Computed values

BeMg2ZnTe4 (beryllium magnesium zinc telluride) [P-42m]; DFT (PBEsol); average high-frequency dielectric constant 6.914; isotropically averaged refractive index n(λ → ∞) 2.629; refractive index difference n_e − n_o -0.030
Sr2IrZn intermetallic [R3m]; DFT (LDA); volume per atom 29.5 A^3/atom
Zn2Cd2SeTe3 [Amm2]; PET-MAD-S 1.6 (machine-learned potential); bulk modulus 44 GPa
CaMgPd2Ge2 (calcium magnesium palladium germanide) [P-3m1]; GAM; volume per atom 19.6 A^3/atom
NiAg3In2 intermetallic [P2/m]; DFT (r2SCAN); volumetric mass density 9.655 g cm⁻³; mean distance to the closest neighbouring atom 2.747 Å; lattice parameter a 4.438 Å; cell length b 3.733 Å; lattice parameter c 6.711 Å; ∠(a, c) of the conventional cell 108.8 deg
Ti4AsN2S [P-6m2]; MACE-MPA-0 (machine-learned potential); elastic stiffness coefficient c44 147.3 GPa; Poisson's ratio from the Hill-averaged bulk and shear moduli 0.269; aggregate compressional wave velocity V_P 8.020 km s⁻¹; S-wave velocity of the polycrystalline material 4.507 km s⁻¹; Θ_D (elastic) 642.9 K
LiKHgTe (lithium potassium mercury telluride) [F-43m]; DFT (PBEsol); formation energy from the elements -0.61 eV/atom
V4CoAg intermetallic [P4/mmm]; DFT (r2SCAN) (remark: without LO-TO splitting); ω_max(Γ) 311 1/cm
NbCoSi (niobium cobalt silicide) [F-43m]; PBEsol+DMFT; max. long-lived d moment (PM state) 0.000 Bohr magnetons; largest instantaneous d-shell magnetic moment 1.716 Bohr magnetons
Be2SnSiP4 [I-4]; DFT (PBEsol); bulk modulus 87 GPa
BN [P-6m2], -3% uniaxial strain along [1-100]; r²SCANh; computed E_g 5.63 eV; vs lab value: unstrained BN (P-6m2): optical gap 6.04 eV (deep-UV cryogenic micro-photoluminescence of the exciton)
Mg2SeTe [P4/mmm]; DFT (LDA); formation energy from the elements -1.01 eV/atom